Within rev-vdW-DF2, a nanosheet of ZrPtS2Se2 (Pm) (2 layers thick) (remark: doubtful) is found to have an ionization energy of 6.0 eV.

Measurements on Ta2Co (I4/mcm) find a = 6.116, c = 4.969 Å (diffraction). Within PBE, Ta2Co (I4/mcm) is found to have a lattice constant a of 6.132 Å, a lattice constant c of 4.981 Å, a density of 14.93 g/cm³, a mean distance to the nearest neighbour of 2.575 Å and a shortest distance between two atoms of 2.491 Å.

Within PBEsol, CdZn5Te6 (P1) is found to have a calculated widest gap near the Fermi level of 1.013 eV and a calculated gap between filled and empty levels of 1.013 eV.

The (001) surface of alpha-MgH2 (P42/mnm) (4.5 Å film) was studied in PBEsol, where its electron affinity equals 2.0 eV.

As substituting for Si (next to 2 Co, 2 Ni and 6 Si) in CoNi3Si8 (Pmmm) (12.5% As) was studied in r2SCAN, where its density of states within about 0.4 eV of the Fermi level equals 0.253 states/eV per atom.

Within PBEsol, the (110) facet of rock-salt CrN (Fm-3m) (film 8.6 angstroms in thickness) (remark: not the ground state; doubtful) is found to have a calculated band gap of 0.0 eV.

The (10-10) facet of ordered CsCl0.5Br0.5 (R-3m) (film 7.4 angstroms in thickness) was studied in PBEsol, where its ionization energy equals 5.1 eV.

Within rev-vdW-DF2, the (110) facet of L10 PdPt (P4/mmm) (film 17.5 angstroms in thickness) is found to have a calculated band gap of 0.0 eV.

As substituting for Sb in ZrTiAl2Sb2 (F222) (25% As) was studied in r2SCAN, where its lattice constant a equals 5.353 Å, its lattice constant b equals 9.131 Å, its lattice constant c equals 9.365 Å, its mean distance from the doped site to its 14 nearest neighbours equals 3.098 Å and its change in volume per atom equals -3.500 %.

Within PBE, the (110) facet of Cs2Au2Br3Cl3 (Fmm2) (film 16.1 angstroms in thickness) (remark: doubtful: the k-mesh, or the interpolation on it, may be too coarse) is found to have an electron affinity of 5.4 eV.

Within PBE+D3(BJ), K2FCl (Pma2) is found to have a volume of 27 Å³ per atom.

Within PBE, the Zr_i^0 defect in ordered Hf0.25Zr0.75O2 (I-42m) (24-atom supercell, elemental reference states) (remark: doubtful: it includes the strain energy of another functional's geometry) is found to have a formation energy of 3.6 eV.

ordered Si0.5Ge0.5 (Iba2) was studied in PBE, where its density of states within about 0.4 eV of the Fermi level equals 0.150 states/eV per atom and its energy of mixing from Si and Ge in the Ia-3 structure equals 26.22 meV/atom.

Within rSCAN, LiCo3Fe3Si4 (R3m) is found to have a density of states within about 0.4 eV of the Fermi level of 0.570 states/eV per atom, a spin polarisation near the Fermi level of -43.43 % and a largest spin moment on one atom of 2.131 μB.

The (100) surface of ZrTiGe2Si2 (C2) (8.7 Å film) was studied in r2SCAN (remark: doubtful: it includes the strain energy of another functional's geometry), where its surface energy equals 1.5 J/m².

Within PBEsol, the (11-20) surface of ZnSnN2 (R3m) (6.8 Å film) is found to have an ionization energy of 5.1 eV.

Within PBEsol, Sb substituting for Mg in MgHg2STe2 (P3m1) (1 in 4) is found to have a calculated gap between filled and empty levels of 0.000 eV.

The Ge_i^0 defect in ordered ThSi0.5Ge0.5 (Pmc21) (32-atom supercell) was studied in r2SCAN, where its density of states within about 0.4 eV of the Fermi level equals 0.594 states/eV per atom.

In the lab, MgGeN2 (Pna21) shows a band gap of 4.28 eV (film, optical transmittance). Within LDA, the (010) surface of orthorhombic MgGeN2 (Pna21) (13.3 Å film) is found to have a calculated smallest direct gap of 2.103 eV.

The Ag_i^0 defect in CoAgSi4 (R-3m) (24-atom supercell) was studied in PBE, where its density of states within about 0.4 eV of the Fermi level equals 0.283 states/eV per atom.

W2Mo3Si3 (Ibam) was studied in r2SCAN, where its lattice constant a equals 9.634 Å, its lattice constant b equals 9.650 Å and its lattice constant c equals 4.897 Å.

Within PBE, the (110) facet of HfSiO4 (F-43m) (film 5.9 angstroms in thickness) is found to have an electron affinity of 3.2 eV.

Y2Ga4ScAlN8 (P3m1) was studied in PBEsol, where its electron effective mass equals 0.23 electron masses.

A nanosheet of BiSbSe2Te (R3m) (2 layers thick) was studied in PBE0@PBE (remark: doubtful), where its ionization energy equals 5.8 eV.

The (100) surface of Ga5P2As3 (Imm2) (5.9 Å film) was studied in PET-OMAD-S+D3(BJ) (machine-learned potential), where its surface energy equals 1.0 J/m².

GeBi2Se2Te2 (R3m) was studied in rev-vdW-DF2 (remark: doubtful), where its electron effective mass equals 0.15 electron masses.

ordered Cd0.25Zn0.75O (R3m) was studied in PBE, where its formation energy equals -1.3 eV per atom.

The (001) facet of modderite (CoAs) (film 5.9 angstroms in thickness) was studied in LDA (remark: doubtful: it includes the strain energy of another functional's geometry), where its surface energy equals 1.5 J/m².

The (010) facet of Hg3Zn2SeTe4 (Cm) (film 4.5 angstroms in thickness) was studied in r2SCAN, where its ionization energy equals 5.5 eV.

Co4Pt3Cu5 (Pmm2) was studied in PBE, where its formation energy equals 0.0 eV per atom.

Within PBEsol, the Se_N defect (site 1 of 3) in Ti6CN5 (P-1) (1/10 substitution) is found to have a density of states within about 0.4 eV of the Fermi level of 0.402 states/eV per atom.

Within PBE, In2GaSb2As (Cm) is found to have a volume of 32 Å³ per atom.